Calculations on AgAuSe (Cmcm) (on the lattice of AgAuS) with SevenNet-0 (machine-learned potential) (remark: without LO-TO splitting) yield an ω_max(Γ) of 199 cm-1. Calculations on Si-III (at p = 4.5 GPa) with PET-MAD-S 1.6 (machine-learned potential) (remark: without LO-TO splitting) yield an ω_max(Γ) of 490 cm-1. In the lab, Si (diamond cubic, Fd-3m) at ambient pressure shows a highest zone-centre phonon of 520 cm⁻¹ (single crystal, micro-Raman). Calculations on O3PbRb2 (Cmcm) with MACE-MPA-0 (machine-learned potential) (remark: without LO-TO splitting) yield an ω_max(Γ) of 562 cm-1. With GGA-PBEsol, we obtain for C5Si (P3m1) (+1.5% (0001) biaxial strain, out-of-plane dimension fixed) (remark: without LO-TO splitting) an ω_max(Γ) of 1220 cm-1. With GGA-PBEsol, we obtain for NbP (I4_1md) (ε_biax = +1% in the (100) plane) (remark: without LO-TO splitting) an ω_max(Γ) of 385 cm-1. Experiment gives unstrained NbP (non-centrosymmetric body-centred tetragonal (NbAs type), I41md) a highest zone-centre phonon of 389.2 cm⁻¹ (single crystal, 300 K, polarized micro-Raman). Calculations on BiLi2NbO6 (R-3) with GGA-PBE (remark: without LO-TO splitting) yield an ω_max(Γ) of 721 cm-1. With PET-OMat-S (machine-learned potential), we obtain for Co2MnNi (Pmma) (remark: without LO-TO splitting) an ω_max(Γ) of 278 cm-1. With PET-OMat-S (machine-learned potential), we obtain for Hg4Se5Sn (I4/mmm) (remark: without LO-TO splitting) an ω_max(Γ) of 133 cm-1. With GGA-PBEsol, we obtain for Li2O4W (Fd-3m) (ε_biax = +1.2% in the (001) plane) (remark: without LO-TO splitting) an ω_max(Γ) of 923 cm-1. Calculations on Cd2Zr (I4/mmm) (ε_biax = +3% in the (001) plane) with PET-OMAD-S (machine-learned potential) (remark: without LO-TO splitting) yield an ω_max(Γ) of 158 cm-1. With PET-OMat-S (machine-learned potential), we obtain for AsCl2KMo (P-6m2) (remark: without LO-TO splitting) an ω_max(Γ) of 275 cm-1. With MACE-MPA-0 (machine-learned potential), we obtain for S5SbTa (I4mm) (remark: without LO-TO splitting) an ω_max(Γ) of 443 cm-1. Calculations on LaSi8Sr3 (R32) with SevenNet-0 (machine-learned potential) (remark: without LO-TO splitting) yield an ω_max(Γ) of 343 cm-1. Calculations on In3GaSe4 (P3m1) (-2% biaxial strain in the (0001) plane) with PBE+D3(BJ) (remark: without LO-TO splitting) yield an ω_max(Γ) of 265 cm-1. Calculations on Hg3S2Se (R3) with Stillinger-Weber (force field) (remark: without LO-TO splitting) yield an ω_max(Γ) of 342 cm-1. Calculations on LaCu2PS2 (I4/mmm) with MACE-MPA-0 (machine-learned potential) (remark: without LO-TO splitting) yield an ω_max(Γ) of 243 cm-1. With LDA, we obtain for a two-dimensional structure of MoTe2 (under an in-plane biaxial strain of +2.4%) (remark: without LO-TO splitting) an ω_max(Γ) of 296 cm-1. With PET-OMAD-S (machine-learned potential), we obtain for ordered Si0.5Ge0.5 (P-3m1) (remark: without LO-TO splitting) an ω_max(Γ) of 478 cm-1. In the lab, Si0.5Ge0.5 (diamond-type random alloy, Fd-3m) shows a highest zone-centre phonon of 490 cm⁻¹ (film, 300 K, Raman scattering). With GGA-PBEsol, we obtain for Mg2O3Zn (Pmmm) (at p = 6 GPa) (remark: without LO-TO splitting) an ω_max(Γ) of 628 cm-1. With GGA-PBEsol, we obtain for BrCl2Cs3 (Immm) (-1.2% strain applied along the [100] axis) (remark: without LO-TO splitting) an ω_max(Γ) of 116 cm-1. With PW91, we obtain for 3C-CSi (at p = 2.5 GPa) (remark: without LO-TO splitting) an ω_max(Γ) of 784 cm-1. In experiments on CSi (3C (zinc blende), F-43m) at ambient pressure, the highest zone-centre phonon is 797.5 cm⁻¹ (292 K, FTIR reflectance). Calculations on TaNbO4 (Cmmm) with CHGNet 0.3.0 (machine-learned potential) (remark: without LO-TO splitting) yield an ω_max(Γ) of 474 cm-1. With GGA-PBE, we obtain for HfO6Pb2Zr (Fm-3m) (remark: without LO-TO splitting) an ω_max(Γ) of 811 cm-1. With SevenNet-l3i5 (machine-learned potential), we obtain for TaNbC2 (Pmmn) (remark: without LO-TO splitting) an ω_max(Γ) of 625 cm-1. Calculations on Al3NP2 (P3m1) with MACE-MPA-0 (machine-learned potential) (remark: without LO-TO splitting) yield an ω_max(Γ) of 639 cm-1. Calculations on PbSi5 (P3m1) with r²SCAN (remark: without LO-TO splitting) yield an ω_max(Γ) of 485 cm-1. With PET-OMat-S (machine-learned potential), we obtain for CaGe4LaPd4 (C2/m) (remark: without LO-TO splitting) an ω_max(Γ) of 210 cm-1. Calculations on fluorite-type NbH2 (Fm-3m) with GGA-PBE (remark: without LO-TO splitting) yield an ω_max(Γ) of 1263 cm-1. With GGA-PBEsol, we obtain for S3W (Pm-3m) (remark: without LO-TO splitting) an ω_max(Γ) of 379 cm-1. Calculations on La2SSe2 (P-6m2) (-1.5% biaxial strain in the (10-10) plane, other dimensions held) with GGA-PBE (remark: without LO-TO splitting) yield an ω_max(Γ) of 318 cm-1. Calculations on α-quartz O2Si (P3_221) (ε = +3% along [1-100], all other strain components zero) with non-SCC DFTB (tight binding) (remark: without LO-TO splitting) yield an ω_max(Γ) of 1185 cm-1. Measurements on unstrained O2Si (P3221) find a highest zone-centre phonon of 1157 cm⁻¹ (1.5 K, infrared reflectivity fit). Calculations on Mg5O6Zn (P2/m) with GGA-PBE (remark: without LO-TO splitting) yield an ω_max(Γ) of 614 cm-1.